Compound; Space group; Functional; Remark; Result; experimental value
Nb2Ni3Co; R-3m; HSE03; -; atomic volume 12.6 Å³/atom; -
Mo2WN6; C222; r²SCAN; -; formation energy -0.17 eV/atom; -
RbCaSbI6; P312; GGA-PBEsol; -; atomic volume 46.8 Å³/atom; -
Bi2Te3; P2_1/m; WC; without LO-TO splitting; highest-frequency Γ mode without LO–TO splitting 141 1/cm; Bi2Te3 (R-3m): highest zone-centre phonon 134 cm⁻¹ (single crystal, 298 K, A1g Raman mode, bulk, Raman spectroscopy)
BaZnTiSe4; P4/nbm; GGA-PBEsol; -; "harmonic mean of the directional hole effective masses 0.703 m0; arithmetic mean of the Voigt and Reuss shear moduli 16.50 GPa; polycrystalline Young's modulus (Hill) 41.91 GPa; single-crystal elastic constant C11 53.41 GPa; single-crystal elastic constant C12 16.63 GPa"; -
inverse perovskite Ba3PbO; -; PBEsol+D3; -; atomic volume 31.5 Å³/atom; volume 32.54 Å³/atom (diffraction)
InGaAsP; P-4m2; GGA-PBEsol; -; atomic volume 24.0 Å³/atom; -
Ga2S3; I41md; LDA; -; atomic volume 23.4 Å³/atom; Ga2S3 (Cc): volume 21.34 Å³/atom (294 K, diffraction)